First-principles data

At the the RPA on the volume (on r²SCAN's orbitals) level, cristobalite-like boron orthophosphate shows a volume in the random-phase approximation of 10.43 Å^3/atom. In experiments on BPO4 (I-4), the volume is 10.38 Å³/atom (diffraction).
At the PBEsol level, the niobium aluminum carbide Nb3AlC2 (P63/mmc, hexagonal) shows a calculated E_gap of 0.00 eV.
According to r2SCAN, the (121) surface of Sc6Ni2Rh (Immm) (no spin) has a surface energy γ of 1.50 J/m2.
According to r²SCAN+rVV10, the cadmium beryllium telluride CdBe4Te5 (I-4m2, tetragonal) has a ΔH_f of -0.44 eV atom⁻¹.
According to r²SCAN+U, the sodium gadolinium copper fluoride NaGdCu2F8 (I422, tetragonal) has a bulk modulus of 71 GPa.
At the r2SCAN level, an intermetallic Fe3Co(101) slab (P4/mmm, tetragonal) shows a work function φ of 4.21 eV.
According to r2SCAN, the zirconium tin oxide ZrSn2O6 (P-31m, trigonal) has a D_calc of 6.41 g/cm³, an energy relative to competing phases of 99 meV per atom and an E_coh of 5.64 eV atom⁻¹.
According to r²SCAN+rVV10, the rubidium silver bromide RbAg2Br3 (Cmcm, orthorhombic) has a net magnetic moment μ of 0.00 μB per atom.
At the AFQMC on cohesion (against r²SCAN+rVV10) level, rock-salt MgS (Fm-3m) shows a change in cohesive energy on going from DFT to auxiliary-field QMC of -0.13 eV atom⁻¹.
At the HSE06 level, α-stannous telluride shows a calculated lowest direct bandgap of 0.34 eV. When SnTe (rock salt, Fm-3m) is measured, the band gap is 0.18 eV.
At the HSE06 level, the lithium beryllium antimonide LiBeSb (P63mc, hexagonal) shows a calculated lowest direct bandgap of 1.77 eV.
At the r²SCANh level, the titanium vanadium oxide TiV2O7 (Pa-3, cubic) shows a calculated lowest direct bandgap of 3.25 eV, a D_calc of 2.79 g/cm³ and an energy relative to competing phases of -19 meV per atom.
According to r2SCAN, an intermetallic Ca3Pd6Bi5(012) slab (Immm, orthorhombic) has a surface energy γ of 0.62 J/m2.
At the r2SCAN level, Li2Mg3Si2 (R3m) shows a net magnetic moment μ of 0.00 μB per atom.
At the r2SCAN level, intermetallic Fe7Co (Im-3m, cubic) shows a maximum atomic magnetic moment μ_max of 2.82 μ_B, a magnetization of 2.55 T, a magnitude of the spin polarisation P at the Fermi energy of 64.2 % and a ferromagnetic stabilization energy relative to the lowest competing magnetic order of 181 meV per magnetic atom.
According to r2SCAN, the titanium vanadium carbide Ti2VC3 (P-3m1, trigonal) has a ΔH_f of -0.84 eV atom⁻¹.
At the r2SCAN level, LaB4 (lanthanum tetraboride) (P4/mbm, tetragonal) shows a ΔH_f of -0.62 eV atom⁻¹.
According to r2SCAN, FeB-type TiSi (Pnma) has a D_calc of 4.28 g/cm³, an energy relative to competing phases of -45 meV per atom, an E_coh of 5.47 eV atom⁻¹ and a total DOS at the Fermi energy of 0.24 per eV per atom. In experiments on TiSi (Pnma), the density is 4.21 g/cm³ (X-ray).
At the r2SCAN level, an intermetallic Ta2Ni3Ga(20-23) slab (P63/mmc, hexagonal) shows a surface energy γ of 2.57 J/m2.
At the r2SCAN level, an intermetallic Y3ZnIn2(12-34) slab (P-3m1, trigonal) shows a work function φ of 3.35 eV.
At the HSE06 level, the potassium sodium zinc oxide KNaZn3O4 (Cm, monoclinic) shows a calculated E_gap of 2.86 eV.
At the PBEsol+DMFT at 600 K with a fixed double counting, paramagnetic level, Mn5Ge3 (P63/mcm) shows a band gap of the paramagnetic state from DMFT of 0.0 eV, a largest single-axis instantaneous local moment from dynamical mean-field theory of 3.41 μ_B and a DMFT long-time local moment along one axis in the paramagnetic state, maximum over sites of 3.18 μ_B. As measured, Mn5Ge3 (P63/mcm) has a band gap of 0 eV (metallic, no gap).
At the r2SCAN level, the barium aluminum oxide Ba3AlO (Pm-3m, cubic) shows a ΔH_f of -1.20 eV atom⁻¹.
At the r²SCAN+rVV10 level, LiAsSe2 (Cc) shows an atomic volume of 21.9 Å^3/atom. As measured, LiAsSe2 (Cc) has a volume of 21.74 Å³/atom (100 K, diffraction).
At the r²SCAN+rVV10 level, the sodium tin sulfide Na2Sn2S5 (C2/c, monoclinic) shows a net magnetic moment μ of 0.00 μB per atom.
According to PBEsol, an intermetallic TiV5(111) slab (C2/m, monoclinic) has a surface energy γ of 2.69 J/m2.
According to r2SCAN, CaPd3O4 (Pm-3n) has an atomic volume of 12.0 Å^3/atom. In the lab, it shows a volume of 11.86 Å³/atom (diffraction).
According to diffusion Monte Carlo on cohesion (with LDA's fixed nodes, against r²SCAN), the barium strontium oxide BaSr2O3 (P-3m1, trigonal) has a DMC correction to the cohesive energy of -0.10 eV atom⁻¹.
At the spin-polarised G₀W₀@HSE06 level, 9R-BaMnO3 (R-3m) shows an energy of the lowest unoccupied d state relative to the CBM (G0W0 on HSE06) of 0.00 eV.
At the r2SCAN level, K4Al3Si3O12Cl sodalite shows a net magnetic moment μ of 0.00 μB per atom.
At the r2SCAN level, A15 Ta3Sb shows a net magnetic moment μ of 0.00 μB per atom.
According to HSE06, the cesium copper iodide CsCu2I3 (Cmcm, orthorhombic) has a calculated E_gap of 3.24 eV.